Q: What does diffusion Monte Carlo on cohesion (with LDA's fixed nodes, against r2SCAN+rVV10) give for monoclinic B₂S₂O₉ (C2, monoclinic)?
A: The correction by diffusion Monte Carlo to the cohesive energy is -0.19 eV per atom.

Task: estimate the r²SCAN result for monoclinic YRhWO₆ (P2₁, monoclinic).
Answer: formation energy -2.30 eV/atom

Task: estimate the r²SCAN result for an orthorhombic Pt₃Ga₂As(0 3 1) slab (Pnma, orthorhombic).
Answer: surface energy 1.06 J/m2

Q: What does r²SCAN give for tetragonal CaThAu₂Sn₂ (P4̄m2, tetragonal)?
A: The volume is 26.6 Å³/atom.

Task: estimate the r²SCAN result for orthorhombic AcScHfO₅ (Fdd2, orthorhombic).
Answer: density 7.85 g/cm³ and cohesive energy 7.29 eV/atom

Q: What does r²SCAN give for tetragonal Mn₂CoB₂ (P4/mbm, tetragonal)?
A: The formation energy is -0.40 eV/atom.

Q: What does r²SCAN give for cubic PbVO₃?
A: The shear modulus is 90 GPa and the Young's modulus is 234 GPa.

Q: What does r2SCAN+U give for orthorhombic Y₂Mn₂O₅ (Pnma, orthorhombic)?
A: The magnetic moment is 0.00 μB/atom.

Q: What does r²SCAN give for rhombohedral Cu₂O₃ (R3̄c, rhombohedral)?
A: The largest atomic moment is 0.83 μB, the magnetisation is 0.00 T and the lead of parallel spins over the best other order is -132.7 meV per magnetic atom.

Task: estimate the r²SCAN result for orthorhombic Fe₂OsAl (Imma, orthorhombic).
Answer: formation energy -0.16 eV/atom

Task: estimate the r2SCAN+rVV10 result for Tl2SiF6 (Fm-3m).
Answer: shear modulus 7 GPa and Young's modulus 19 GPa

Q: What does r²SCAN give for triclinic Cs₄NaPb(N₃)S₃ (P1, triclinic)?
A: The magnetic moment is 0.00 μB/atom.

Task: estimate the r²SCAN result for orthorhombic Be₄NiO₅ (Pmn2₁, orthorhombic).
Answer: shear modulus 124 GPa and Young's modulus 311 GPa

Task: estimate the r²SCAN result for tetragonal Ti₆MnGe (P4̄m2, tetragonal) (remark: the magnetic order is undecided).
Answer: largest atomic moment 3.44 μB, magnetisation 0.17 T, size of the spin polarisation at Fermi level 4 % and lead of parallel spins over the best other order 3 meV per magnetic atom

Q: What does GGA-PBEsol give for orthorhombic ScGe (Cmcm, orthorhombic) (compare: elements)?
A: The volume in PBEsol is 18.57 Å³ per atom and the formation energy in PBEsol is -0.910 eV per atom.

Task: estimate the r2SCAN+rVV10 result for monoclinic Au₂UTe₆ (C2/m, monoclinic).
Answer: density 9.29 g/cm³, energy above competing phases 80 meV/atom, cohesive energy 3.51 eV/atom and states at Fermi level 0.56 per eV per atom

Task: estimate the HSE result for monoclinic KBiScOsO₆ (P2₁, monoclinic).
Answer: largest atomic moment 1.31 μB, magnetisation 0.00 T and lead of parallel spins over the best other order -46 meV per magnetic atom

Q: What does r2SCAN+rVV10 give for hexagonal In₂S₃ (P6₁, hexagonal)?
A: The density is 4.21 g/cm³ and the cohesive energy is 3.64 eV/atom.
When In2S3 (I41/amd) is measured, the cohesive energy is 3.45 eV per atom (heats of formation). When In2S3 (β, I41/amd) is measured, the density is 4.613 g/cm³ (single crystal).

Q: What does r2SCAN+U give for a hexagonal FeScO₃(213̄0) slab (P6₃/mmc, hexagonal)?
A: The surface energy is 1.42 J/m2.

Task: estimate the r²SCAN result for tetragonal Fe₃Pt₄Cu (P4/mmm, tetragonal).
Answer: density 15.18 g/cm³, energy above competing phases 14 meV/atom, cohesive energy 5.40 eV/atom and states at Fermi level 0.51 per eV per atom

Q: What does r²SCAN give for CuO (P42/mmc)?
A: The shear modulus is 29 GPa and the Young's modulus is 83 GPa.
Measurements on CuO (C2/c) find a shear modulus of 47 GPa (polycrystal, measured elastic data extrapolated to full density) and a Young's modulus of 125 GPa (polycrystal, measured elastic data extrapolated to full density).

Q: What does r²SCAN give for a cubic Mo(N₃)₃(2 1 0) slab (Pm3̄m, cubic) (remark: may be polar)?
A: The surface energy is 0.07 J/m2.

Q: What does r²SCAN give for monoclinic Ca₃RuInP₄ (Cm, monoclinic)?
A: The magnetic moment is 0.00 μB/atom.

Q: What does r2SCAN+U give for trigonal Cu₄FeGaRh₄O₁₁ (P3m1, trigonal)?
A: The bulk modulus is 187 GPa.

Task: estimate the r²SCAN result for orthorhombic Ca₂NiSi₃ (Fmmm, orthorhombic).
Answer: formation energy -0.60 eV/atom

Task: estimate the r2SCAN+rVV10 result for monoclinic HgGaTe₂I (Cm, monoclinic).
Answer: volume 34.5 Å³/atom

Task: estimate the r2SCAN+rVV10 result for gamma-MnSe.
Answer: formation energy -0.90 eV/atom
In experiments on MnSe (Fm-3m), the formation enthalpy is -154.9 kJ/mol.

Q: What does r²SCAN give for a rhombohedral Mg₃IrO₆(101̄4) slab (R3, rhombohedral) (remark: may be polar)?
A: The surface energy is 1.39 J/m2.

Task: estimate the r2SCAN+rVV10 result for hexagonal V₂AlAs₃ (P6₃/mmc, hexagonal).
Answer: magnetic moment 0.00 μB/atom

Q: What does r²SCAN give for a cubic Fe₂MoAl(1 1 0) slab (Fm3̄m, cubic)?
A: The work function is 4.72 eV.

Task: estimate the HSE result for ZrGeSiO6 (P312).
Answer: calculated least direct gap 5.49 eV

Q: What does r²SCAN give for monoclinic LiBe₄In₄Al₅Si₆N₂₀ (Pc, monoclinic)?
A: The shear modulus is 122 GPa and the Young's modulus is 304 GPa.